First-principles data

monoclinic CoIr<sub>2</sub>Ni<sub>5</sub>Si<sub>8</sub> (space group Pm, monoclinic)
functional: MACE-MPA-0 (machine-learned potential)
Debye temperature from elastic wave velocities: 433.8 K

cubic SnTe<sub>2</sub> (tin ditelluride) (space group Pa-3, cubic), (001) slab, thickness t = 14.9 Å
functional: PBEsol
E<sub>vac</sub> − E<sub>VBM</sub>: 4.21 eV

orthorhombic CoPtSi<sub>2</sub> (space group Pmc2<sub>1</sub>, orthorhombic), (010) slab, thickness t = 11.8 Å
functional: PW91
remark: doubtful: it includes the strain energy of another functional's geometry
surface energy: 1.97 J/m2

YAl3O6 (space group C2/m), neutral Al vacancy (5-fold site), 30-atom cell
functional: PBE
mean outward relaxation of the nearest neighbours around the defect: 0.126 angstrom
maximum host-atom displacement Δr<sub>max</sub>: 0.497 angstrom

RbBr (rubidium bromide), (001)-oriented film, thickness ~10 Å, Ag replacing the outermost Rb atoms
functional: HSE06
electron affinity χ: 4.90 eV

LiRuSn4 (space group I4/mcm), neutral Li-on-Ru antisite, 24-atom cell
functional: PBE
mean outward relaxation of the nearest neighbours around the defect: 0.055 angstrom
maximum host-atom displacement Δr<sub>max</sub>: 0.082 angstrom

VWN2 (space group P-6m2)
functional: PET-MAD-S 1.6 (machine-learned potential)
remark: without LO-TO splitting
top zone-centre optical mode: 569 cm^-1

hexagonal TaWSe<sub>4</sub> (space group P-6m2, hexagonal), neutral Va<sub>Se</sub> (next to 3 Ta), 24-atom supercell, elemental reference states
functional: SevenNet-l3i5 (machine-learned potential)
remark: doubtful: it includes the strain energy of another functional's geometry
ΔE<sub>f</sub>: 2.06 eV

orthorhombic PtNiSi<sub>2</sub> (space group Pmn2<sub>1</sub>, orthorhombic)
functional: LDA
density of states within about 0.2 eV of the Fermi energy: 0.270 states/eV per atom

HgGa2Te4 (space group I-42m)
functional: r²SCAN
cell volume per atom: 32.4 Å³/atom

WTe2 (space group Pmn21), sheet, 1 layer
functional: r²SCAN+rVV10
density of states within about 0.2 eV of the Fermi energy: 0.132 states/eV per atom

tetragonal LiBeAs (space group P4/nmm, tetragonal), neutral Va<sub>As</sub>, 48-atom supercell, elemental reference states
functional: r²SCAN
remark: doubtful: it includes the strain energy of another functional's geometry
ΔE<sub>f</sub>: 3.90 eV

scheelite-type calcium molybdenum oxide (space group I4<sub>1</sub>/a, tetragonal), (001) slab, thickness t = 8.7 Å
functional: MS2
calculated E<sub>g</sub> (direct): 3.489 eV
expt.: bulk CaMoO4 (tetragonal scheelite, I41/a): band gap 3.79 eV (powder, UV-vis diffuse reflectance)

rhombohedral ordered In<sub>0.8</sub>Ga<sub>0.2</sub>As (space group R3m, rhombohedral), (11-20) slab, thickness t = 4.2 Å
functional: WC
remark: doubtful: it includes the strain energy of another functional's geometry
surface energy: 0.46 J/m2

C (carbon), nanosheet
functional: PBEsol
remark: doubtful
WF: 4.32 eV

TiTaNbMo3 (space group Cmm2), (010) surface, 9.1 Å film
functional: PET-OMat-S (machine-learned potential)
surface energy: 2.25 J/m2

trigonal ordered PbS<sub>0.5</sub>Se<sub>0.5</sub> (space group P3m1, trigonal), (11-20) slab, thickness t = 5.0 Å
functional: HSE06@PBE
electron affinity χ: 2.55 eV

tetragonal InBi (indium monobismuthide) (space group P4/nmm, tetragonal), (100) slab, thickness t = 5.0 Å
functional: PBE
WF: 4.01 eV

vacancy-ordered double perovskite Cs2SnCl6 (space group Fm-3m), (111) surface, 12.4 Å film
functional: PBE
electron affinity χ: 4.15 eV

trigonal ordered Sn<sub>0.125</sub>Si<sub>0.875</sub> (space group P3m1, trigonal)
functional: r²SCAN
density of states within about 0.4 eV of the Fermi energy: 0.070 states/eV per atom

Hg2STe (space group R3m), I substituting for Te, 1 in 7
functional: PBEsol
density of states within about 0.4 eV of the Fermi energy: 0.099 states/eV per atom

rhombohedral InGaPAs (space group R3m, rhombohedral), Ge<sub>As</sub> (next to 4 Ga), site fraction 1/8
functional: r²SCAN
lattice constant a: 4.080 angstrom
lattice constant c: 40.50 angstrom
average nearest-neighbor distance at the 4-coordinate dopant site: 2.442 angstrom
ΔV/V (per-atom volumes): 0.258 %

cubic ordered Si<sub>0.25</sub>Ge<sub>0.75</sub>C (space group P-43m, cubic)
functional: GFN1-xTB (tight binding)
polycrystalline transverse sound velocity: 4.792 km s⁻¹
Debye temperature from elastic wave velocities: 688.6 K

cubic Ti<sub>3</sub>Ag (space group Pm-3m, cubic), (111) slab, thickness t = 4.7 Å
functional: SevenNet-l3i5 (machine-learned potential)
surface energy: 1.06 J/m2

In (indium metal), (110)-oriented film, thickness ~15 Å, Sn replacing the outermost In atoms
functional: PBEsol
remark: doubtful
density of states within about 0.2 eV of the Fermi energy: 0.611 states/eV per atom

NiSi (nickel monosilicide), (001)-oriented film, thickness ~8 Å, Ge replacing the outermost Si atoms
functional: PBEsol
calculated electronic band gap: 0.00 eV

tetragonal TiCuAl<sub>2</sub> (space group P4/mmm, tetragonal), (110) slab, thickness t = 4.0 Å
functional: PBEsol
calculated electronic band gap: 0.00 eV

spinel cadmium gallium oxide (space group Fd-3m, cubic), neutral Va<sub>O</sub>, 28-atom supercell, elemental reference states
functional: r²SCAN
ΔE<sub>f</sub>: 4.27 eV

Bi2 S1 Sb2 Se1 Te4, isolated sheet
functional: r²SCAN+D3(BJ)
remark: doubtful
electron affinity χ: 4.90 eV

stannite-type Cu<sub>2</sub>HgGeS<sub>4</sub>, neutral Va<sub>S</sub>, (001)-oriented, in-plane biaxial strain of +1.5%, supercell size 32 atoms
functional: PBEsol
mean outward relaxation of the nearest neighbours around the defect: -0.232 angstrom
maximum host-atom displacement Δr<sub>max</sub>: 1.601 angstrom

tetragonal Al<sub>3</sub>As<sub>2</sub>Sb (space group I-4m2, tetragonal), neutral Al<sub>Sb</sub>, 54-atom supercell, elemental reference states
functional: LDA
remark: doubtful: it includes the strain energy of another functional's geometry
ΔE<sub>f</sub>: 2.32 eV

ordered GaSe<sub>0.5</sub>S<sub>0.5</sub>, nanosheet
functional: PBE
E<sub>vac</sub> − E<sub>VBM</sub>: 6.02 eV